Calculated properties

MgSc5Si in C2/c | DFT (r2SCAN) (remark: the magnetic order is undecided) | net spin moment: 0.0 μB per atom
BErNi4 in P6/mmm | DFT (r2SCAN) | bulk elastic modulus: 180 GPa
Sc2Pt3Si2 in Pbam | revTPSS | ρ_calc: 10.98 g/cm3 | total DOS at the Fermi energy: 0.17 per eV per atom
Fe4Ni8Th in I4/mmm | r²SCAN with spin-orbit coupling in second variation | orbital magnetic moment of the most magnetic atom (r2SCAN): 0.041 Bohr magnetons
I2K2Rb in P4/nmm, (001) surface | r²SCAN+rVV10 | E_surf: 0.1 J m⁻²
KLaVWO6 in R-3 | hybrid DFT (HSE06) | computed band gap Eg: 1.4 eV
MoO5Si in P21 | r²SCAN+rVV10 | E_form: -2.5 eV/atom
IrGa in C2/m, no spin | DFT (r2SCAN) | E_form: -0.4 eV/atom; vs experiment: IrGa (Pm-3m): formation enthalpy -86.6 kJ/mol (298 K, direct synthesis calorimetry)
Sc2Te3 in Fddd | r²SCAN+rVV10 | bulk elastic modulus: 42 GPa
Ca3Co2O5 in C2/m | r²SCAN+U | E_form: -2.4 eV/atom
MgO3Se in P-1 | r²SCAN+rVV10 | average volume per atom: 12 A^3/atom
F8SeTi in P-1 | r²SCAN+rVV10 | average volume per atom: 14 A^3/atom
GeHf3Si in Cmmm | DFT (r2SCAN) | ρ_calc: 11.52 g/cm3 | cohesion energy: 6.33 eV/atom | total DOS at the Fermi energy: 0.619 per eV per atom
Se2Si in I-42d | r²SCAN+rVV10 | computed band gap Eg: 2.7 eV; vs experiment: Se2Si (phase not stated): band gap 2.4 eV
Au2O5PtZr in P-1 | DFT (r2SCAN) | net spin moment: 0.0 μB per atom
As4Ba3Fe4P2Zn2 in I4/mmm | DFT (r2SCAN) | computed band gap Eg: 0.0 eV